With GGA-PBEsol, we obtain for TiNbAs in P4/nmm a heat of formation of -0.7 eV per atom.

Calculations on Zr2Ta2C3Si in Imm2 with PET-MAD-S 1.6 (machine-learned potential) yield a heat of formation of -0.5 eV per atom.

With GGA-PBEsol, we obtain for AlNbO4 in F-43m a heat of formation of -2.8 eV per atom.

Calculations on Mo4B2SnGe in P-6m2 with HSE yield a heat of formation of -0.2 eV per atom.

With r²SCAN, we obtain for Ba2PdO4 in Cmmm a heat of formation of -1.8 eV per atom.

With r²SCAN, we obtain for Hg4S3Te in Amm2 a heat of formation of -0.2 eV per atom.

With r²SCAN, we obtain for NiPSe in Pmn2_1 a heat of formation of -0.3 eV per atom.

With r²SCAN, we obtain for Nb2CoNi3Si4 in C222 a heat of formation of -0.6 eV per atom.

With r2SCAN+rVV10, we obtain for SiTiN2O in I4mm a heat of formation of -1.8 eV per atom.

With GGA-PBEsol, we obtain for InB3P2Sb2 in P-4m2 a heat of formation of 0.2 eV per atom.

With PET-OMAD-S (machine-learned potential), we obtain for NbMoSi4 in C2/m a heat of formation of -0.6 eV per atom.

Calculations on InAl4As4Sb in R3m with LDA yield a heat of formation of -0.4 eV per atom.

Calculations on Mg2NiIr in Fm-3m with LDA yield a heat of formation of -0.2 eV per atom.

Calculations on Cs4Au2SbP in Amm2 with HSE yield a heat of formation of -0.5 eV per atom.

Calculations on RbCsSc2Se4 in P-6m2 with TM yield a heat of formation of -1.7 eV per atom.

Calculations on CsMgInBr2Cl4 in C2 with r²SCAN yield a heat of formation of -1.8 eV per atom.

With LDA, we obtain for ScAlPAs in P3m1 a heat of formation of -0.6 eV per atom.

Calculations on Ir2AgZn3 in Cmmm with SCAN (remark: doubtful: it includes the strain energy of another functional's geometry) yield a heat of formation of -0.1 eV per atom.

As measured, NiO (R-3m) has a formation enthalpy of -239.7 kJ/mol (powder, 298 K, experimental value from Kubaschewski's thermochemical tables). With LDA, we obtain for NiO in R-3m a heat of formation of -0.8 eV per atom.

With HSE, we obtain for Cd2Zn2SSe3 in Amm2 a heat of formation of -0.8 eV per atom.

Calculations on BaCd5 in P6/mmm with GGA-PBEsol yield a heat of formation of -0.3 eV per atom.

Calculations on Ni2GaGe in P6_3/mmc with SCAN (remark: doubtful: it includes the strain energy of another functional's geometry) yield a heat of formation of -0.3 eV per atom.

With PET-OMAD-S (machine-learned potential), we obtain for La3YLu2Sb3Bi3 in Cm a heat of formation of -0.9 eV per atom.

Calculations on LaSc2Zn in P4/mmm with HSE (remark: doubtful: it includes the strain energy of another functional's geometry) yield a heat of formation of -0.2 eV per atom.